{"compound": "tantalum tetrafluoride", "space_group": "#139", "system": "(001)-plane biaxial strain: -1%", "method": "rVV10", "mean atomic volume [Å³ per atom]": 13.0}
{"compound": "Zr₂RuHg", "space_group": "#123", "system": "constrained to the Zr₂RuZn lattice", "method": "hybrid DFT (HSE06)", "N(E) within ~0.2 eV of EF [states/eV per atom]": 0.427, "Fermi velocity averaged over the Fermi surface [10⁵ m/s]": 3.476}
{"compound": "Ni₂CoIn₃", "space_group": "#65", "method": "DFT (PBEsol)", "mean atomic volume [Å³ per atom]": 16.7}
{"compound": "Cu₃AgIn", "space_group": "#8", "system": "at 20 gigapascals", "method": "DFT (PBEsol)", "lowest Γ-point phonon frequency excluding acoustic modes (imaginary reported as negative) [cm-1]": 125.4}
{"compound": "SrHg₂Ge₂", "space_group": "#139", "system": "constrained to the SrHg₂In₂ lattice", "method": "hybrid DFT (HSE06)", "N(E) within ~0.2 eV of EF [states/eV per atom]": 0.255}
{"compound": "CdPtF₆", "space_group": "#148", "method": "DFT-LDA", "calculated Eg [eV]": 2.31}
{"compound": "Li2Ag2TiS4", "space_group": "I-42m", "method": "PET-OMAD-S+D3(BJ) (machine-learned potential)", "elastic tensor component C44 [GPa]": 14.76, "Voigt-Reuss-Hill Poisson ratio ν_VRH": 0.284, "longitudinal acoustic velocity (polycrystalline average) [km/s]": 3.914, "transverse acoustic velocity vT in polycrystalline form [km/s]": 2.151, "Debye characteristic temperature from elastic data [K]": 269.0}
{"compound": "Sr2PCl", "space_group": "R-3m", "method": "optB88-vdW", "electron effective mass m* [m_0]": 0.30}
{"compound": "silver(II) hexafluoroantimonate", "space_group": "#2", "method": "r²SCAN+D3(BJ)", "ΔEf [eV atom⁻¹]": -2.21}
{"compound": "GaAl₂B₂Sb₅", "space_group": "#160", "system": "uniaxial strain ∥ [0001]: -0.5%", "method": "r²SCAN0", "total energy per atom referenced to zero strain [meV atom⁻¹]": 0.271, "longitudinal stress in uniaxial tension (+) or compression (−) [GPa]": -0.745}
{"compound": "Ni₂AuAg", "space_group": "#225", "method": "BEEF-vdW", "elastic tensor component C12 [GPa]": 123.4, "elastic tensor component C44 [GPa]": 82.90, "maximum site-projected spin moment [μ_B]": 0.251, "Voigt-Reuss-Hill Poisson ratio ν_VRH": 0.380}
{"compound": "AgInSn", "space_group": "#131", "method": "hybrid DFT (HSE06)", "N(E) within ~0.2 eV of EF [states/eV per atom]": 0.387}
{"compound": "zirconium triselenide", "space_group": "#11", "system": "(001)-plane biaxial strain: +3%", "method": "r²SCAN+D3(BJ)", "a [angstrom]": 5.591, "cell parameter along the b axis [angstrom]": 3.872, "lattice parameter c [angstrom]": 9.326, "theoretical density [g/cm3]": 5.447, "mean nearest-neighbor separation [angstrom]": 2.544, "d_min(Zr–first shell) [angstrom]": 2.746, "experiment": "ZrSe3 (P21/m): a = 5.415, b = 3.753, c = 9.473 Å (295 K, powder X-ray diffraction, on the paper's own axes)"}
{"compound": "VZn₅", "space_group": "#65", "method": "hybrid DFT (HSE06)", "B0 [GPa]": 101}
{"compound": "ordered SnS₀.₈Se₀.₂", "space_group": "#166", "method": "N12", "mean atomic volume [Å³ per atom]": 24.5}
{"compound": "SrZn₂Si₂N", "space_group": "#69", "method": "DFT (r2SCAN)", "calculated Eg [eV]": 0.00}
{"compound": "PdAu₇", "space_group": "#225", "method": "DFT (PBEsol)", "remark": "without LO-TO splitting", "highest Γ-point phonon frequency [cm-1]": 168}
{"compound": "RbNa₂SbO₄", "space_group": "#121", "method": "DFT-LDA", "lowest Γ-point phonon frequency excluding acoustic modes (imaginary reported as negative) [cm-1]": 111.3, "mean high-frequency relative permittivity": 3.003, "zero-frequency electronic refractive index (directional average)": 1.733, "birefringence (ne − no)": 0.022}
{"compound": "parascandolaite (potassium magnesium fluoride)", "method": "PET-OMAD-S (machine-learned potential)", "mean atomic volume [Å³ per atom]": 12.7, "experiment": "volume = 12.70 Å³/atom (diffraction)"}
{"compound": "Y₂FeZnC", "space_group": "#123", "system": "uniaxial strain ∥ [110]: +1.2%", "method": "PET-OMat-S (machine-learned potential)", "remark": "without LO-TO splitting", "highest Γ-point phonon frequency [cm-1]": 722}
{"compound": "HgZnSSe", "space_group": "P3m1", "system": "+3% biaxial strain in the (0001) plane", "method": "DFT (PBEsol)", "remark": "doubtful: two programs disagree under PBEsol", "orientation-averaged phonon thermal conductivity at 300 K [W m⁻¹ K⁻¹]": 1.391, "lattice thermal conductivity κ⊥ (normal to c) at 300 K [W m⁻¹ K⁻¹]": 1.499, "direction-averaged lattice contribution to the thermal conductivity at 300 K with every element isotopically pure [W m⁻¹ K⁻¹]": 1.399}
{"compound": "CaAl₂Te₄", "space_group": "#125", "system": "(001)-plane biaxial strain: +1%", "method": "WC", "mean atomic volume [Å³ per atom]": 30.7}
{"compound": "β-cobalt aluminide", "method": "vdW-DF2", "mean atomic volume [Å³ per atom]": 12.1}
{"compound": "InB₄P₃As₂", "space_group": "#44", "method": "GFN1-xTB (tight binding)", "mean atomic volume [Å³ per atom]": 14.6}
{"compound": "Zn₃InAlS₆", "space_group": "#160", "method": "PET-OMat-S+D3(BJ) (machine-learned potential)", "lowest Γ-point phonon frequency excluding acoustic modes (imaginary reported as negative) [cm-1]": 20.94}
{"compound": "VCrW", "space_group": "#107", "method": "RPA@r²SCAN", "ΔEf [eV atom⁻¹]": -0.04}
{"compound": "MoRu₂Ni", "space_group": "#123", "method": "DFT (PBEsol)", "elastic tensor component C13 [GPa]": 243.8, "elastic tensor component C33 [GPa]": 432.5, "elastic tensor component C44 [GPa]": 197.1, "Voigt-Reuss-Hill Poisson ratio ν_VRH": 0.278, "longitudinal acoustic velocity (polycrystalline average) [km/s]": 6.740, "transverse acoustic velocity vT in polycrystalline form [km/s]": 3.739}
{"compound": "Zr₃B₄", "space_group": "#71", "method": "MACE-MPA-0 (machine-learned potential)", "mean atomic volume [Å³ per atom]": 12.2}
{"compound": "MgCd₄SeTe₄", "space_group": "#44", "method": "PET-OMat-S (machine-learned potential)", "lowest Γ-point phonon frequency excluding acoustic modes (imaginary reported as negative) [cm-1]": 28.85, "orientation-averaged phonon thermal conductivity at 300 K [W m⁻¹ K⁻¹]": 3.690, "direction-averaged lattice contribution to the thermal conductivity at 300 K with every element isotopically pure [W m⁻¹ K⁻¹]": 3.735}
{"compound": "SrRu₂O₆", "space_group": "#162", "system": "under +2.25% shear between [11̄00] and [0001]", "method": "optB88-vdW", "remark": "doubtful: the differences between the cells may be largely numerical noise or rounding", "lowest Γ-point phonon frequency excluding acoustic modes (imaginary reported as negative) [cm-1]": 94.53}
{"compound": "FrRbLuInI6", "space_group": "F-43m", "method": "DFT (PBEsol)", "remark": "doubtful: the cell and its end members may not have kept one structure", "energy of mixing ΔE_mix (reference states: Fr₂LuInI₆ and Rb₂LuInI₆, both in space group Fm3̄m) [meV atom⁻¹]": 0.034}
{"compound": "SrLaAg₂Ge₂", "space_group": "#164", "method": "hybrid DFT (HSE06)", "remark": "doubtful: it relaxed to a cell whose proportions differ from the given one's by over 8%; without LO-TO splitting", "highest Γ-point phonon frequency [cm-1]": 175}